DFT results

[PW91] anatase-type ZrO₂ (I4₁/amd), (001)-oriented surface, slab thickness = 16.2 Å (remark: doubtful: it includes the strain energy of another functional's geometry): γ_surf = 1.1 J m⁻²; vs measured: ZrO2 (phase not stated): mean surface energy 0.6 J/m²
[PBE] In₃Ga₂PAs₄ (Imm2), (100)-oriented surface, slab thickness = 6.3 Å: CBM depth below vacuum = 4.5 eV
[PBEsol] smithsonite (ZnCO₃): calculated largest E_g near the Fermi energy = 3.657 eV, calculated gap between the highest occupied and lowest unoccupied levels = 3.657 eV
[HSE06@PBE] 4H-SnS2 (P63mc), sheet, 1 layer: calculated electronic band gap = 2.4 eV; vs measured: bulk SnS2 (4-layer polytype, P63mc): band gap 2.22 eV (optical absorption)
[LDA] Ni2GeSi (P21/m): ΔE_f = -0.5 eV atom⁻¹
[PET-OMAD-S (machine-learned potential)] TaTiHf₄Nb₂Si₈ (Cmmm): elastic Debye temperature θ_D = 304.9 K
[PET-MAD-S 1.6 (machine-learned potential)] Cd4ZnTe5 (Imm2): volume per atom = 34 Å^3/atom
[r2SCAN] spinel Si₃N₄, C on the N site (C_N), 12.5% C doping: unit-cell parameter a = 7.791 angstrom, average nearest-neighbor distance at the 4-coordinate dopant site = 1.897 angstrom, relative variation of the volume per atom = 2.334 %
[PBEsol] GeC₃Si₆ (Cm): ΔE_f = 0.3 eV atom⁻¹
[PBE] sulvanite-type Cu₃NbS₄ (P-43m): static dielectric constant κ = 7
[PBEsol] β-NiAl, (110)-oriented surface, slab thickness = 22.3 Å: electron work function = 4.8 eV; vs measured: work function 4.8 eV (single crystal, (110) face)
[PBE] Zr₃Ge₃N₈ (R3), Sc on the Zr site (Sc_Zr), 1 of 6 replaced: total spin magnetic moment of the cell = 1 μ_B, largest local magnetic moment (spin contribution) = 0.405 μ_B